- K3Mo2Cl9 (R3): PBE volume 28 Å³ per atom [experiment: K3Mo2Cl9 (P63/m): volume = 25.91 Å³/atom (diffraction)]
- Ca5CdPb3 (P-62m), no spin: r²SCAN calculated band gap 0.0 eV
- Tl<sub>4</sub>Cu<sub>2</sub>Fe<sub>4</sub>O<sub>9</sub> (P-1): r2SCAN+rVV10 density 7.13 g/cm³, energy above competing phases 10 meV/atom, cohesive energy 4.52 eV/atom
- WMoPt<sub>2</sub> (Pmm2): r²SCAN formation energy -0.3 eV per atom
- NaMnO<sub>2</sub> (P4/mmm): r2SCAN+U density 4.02 g/cm³, energy above competing phases 251 meV/atom [experiment: NaMnO2 (β, Pmmn): density = 4.2 g/cm³]
- LiRuZn2 (Fm-3m): r²SCAN volume 13 Å³ per atom
- Ca<sub>2</sub>Ge<sub>2</sub>F (C2/m): r²SCAN net magnetic moment 0.0 μB per atom
- ZrV<sub>2</sub>O<sub>7</sub> (R-3m): r2SCAN+U density 2.55 g/cm³, energy above competing phases -38 meV/atom [experiment: ZrV2O7 (cubic, Pa-3): density = 3.0223 g/cm³ (ceramic, 300 K, XRD Rietveld refinement)]
- AcTiO<sub>3</sub> (R-3m): r2SCAN+U largest atomic moment 0.62 μB, magnetisation 0.00 T, lead of parallel spins over the best other order -51 meV per magnetic atom
- Li<sub>2</sub>V<sub>5</sub>F<sub>12</sub> (P312): PBE net magnetic moment 0.5 μB per atom
- Ta<sub>2</sub>NiC<sub>2</sub> (Immm): r²SCAN calculated band gap 0.0 eV
- chalcopyrite ZnSiP2 (I-42d): LAK formation energy -0.4 eV per atom [experiment: formation enthalpy = -123.9 kJ/mol]
- CuCl<sub>2</sub> (Pnnm): LDA+U twist of the spin spiral, by the generalised Bloch theorem 234 ° per nm
- Sr<sub>2</sub>BN<sub>2</sub>H (R-3m): HSE06 calculated least direct gap 4.06 eV
- Cs2V5O13 (C2): r2SCAN+U density 3.16 g/cm³, energy above competing phases 53 meV/atom [experiment: Cs2V5O13 (tetragonal, I4mm): density = 3.39 g/cm³]
- stannite-type Cu<sub>2</sub>MgSnS<sub>4</sub>: HSE06 calculated least direct gap 1.48 eV [experiment: band gap = 1.6 eV]
- MgH<sub>2</sub> (Fd-3m): r²SCAN net magnetic moment 0.0 μB per atom
- YNiSn (Pnma): r²SCAN bulk modulus 97 GPa
- Hf2LuNaO6 (#146): r²SCAN density 8.48 g/cm³, energy above competing phases 34 meV/atom, cohesive energy 7.02 eV/atom
- Re<sub>4</sub>CoOsIr<sub>2</sub> (Amm2): r²SCAN formation energy -0.2 eV per atom
- SrIn<sub>2</sub>P<sub>2</sub> (P6<sub>3</sub>/mmc): HSE06 net magnetic moment 0.0 μB per atom
- CaZnO<sub>2</sub> (R-3m): r²SCAN calculated band gap 3.4 eV
- Cs3Lu2Zn2Cl13 (C2): HSE06 calculated band gap 5.7 eV
- CsKMnSe4 (Cc): r²SCAN formation energy -0.9 eV per atom
- EuGeSbO6 (P312): the free ion's multiplets free f ion's effective moment at 300 K 3.1 μB
- Cs<sub>2</sub>CoAuF<sub>6</sub> (I4/mmm): r2SCAN+U (remark: the magnetic order is undecided) largest atomic moment 2.51 μB, magnetisation 0.00 T, lead of parallel spins over the best other order 0.0 meV per magnetic atom
- LiV<sub>3</sub>N<sub>4</sub> (Pnnm): r²SCAN volume 8 Å³ per atom
- La2CuNiO4 (I4/mmm): PBE net magnetic moment 0.0 μB per atom
- Ti<sub>3</sub>CoB<sub>2</sub> (Amm2): r²SCAN density 5.38 g/cm³, energy above competing phases 60 meV/atom, cohesive energy 5.87 eV/atom, states at Fermi level 0.51 per eV per atom
- NaAlGe (P4/nmm): PBE shear modulus 21 GPa, Young's modulus 52 GPa
- BaGe2Se2S3 (C2): r2SCANh net magnetic moment 0.0 μB per atom
- LiN (Immm): r²SCAN calculated band gap 0.0 eV